When AgAlMgNi [F-43m] is calculated with EAM (force field), the cell volume per atom is 17.1 Å³ per atom.
We ran DFT (PBEsol) on Ta2NiAu [P4mm] and found that its cell volume per atom is 15.7 Å³ per atom.
Measurements on SrAuBi (P63/mmc) find a volume of 28.80 Å³/atom (diffraction). When SrAuBi [P-6m2] is calculated with DFT (PBEsol), the cell volume per atom is 29.7 Å³ per atom.
We ran DFT (PBEsol) on C<sub>2</sub>HfTi [R-3m] and found that its cell volume per atom is 11.1 Å³ per atom.
As measured, BN (P63/mmc) at ambient pressure has a volume of 9.04 Å³/atom (diffraction). When h-BN [P6<sub>3</sub>/mmc] (at 4 GPa) is calculated with r²SCAN+rVV10, the cell volume per atom is 8.1 Å³ per atom.
We ran r²SCAN+SOC on Zr6WPt [I4/mmm] (at 4.5 GPa) and found that its cell volume per atom is 20.0 Å³ per atom.
Experimentally, AsBeLi (P4/nmm) has a volume of 14.57 Å³/atom (diffraction). When AsBeLi [P6<sub>3</sub>mc] is calculated with DFT (r2SCAN), the cell volume per atom is 13.4 Å³ per atom.
When Ni<sub>2</sub>TeY<sub>2</sub> [P-6m2] is calculated with DFT (LDA), the cell volume per atom is 20.8 Å³ per atom.
We ran hybrid DFT (HSE06) on AgAuCu<sub>2</sub>Sn<sub>2</sub> [I4mm] and found that its cell volume per atom is 18.4 Å³ per atom.
We ran HSEsol on IrN<sub>2</sub> [Pnnm] and found that its cell volume per atom is 8.8 Å³ per atom.
We ran PET-OMat-S (machine-learned potential) on IrNbNiPt [Pmmm] and found that its cell volume per atom is 14.6 Å³ per atom.
We ran PET-MAD-S 1.6 (machine-learned potential) on Si<sub>3</sub>Sn [P-4m2] (at 0.5 GPa) and found that its cell volume per atom is 23.3 Å³ per atom.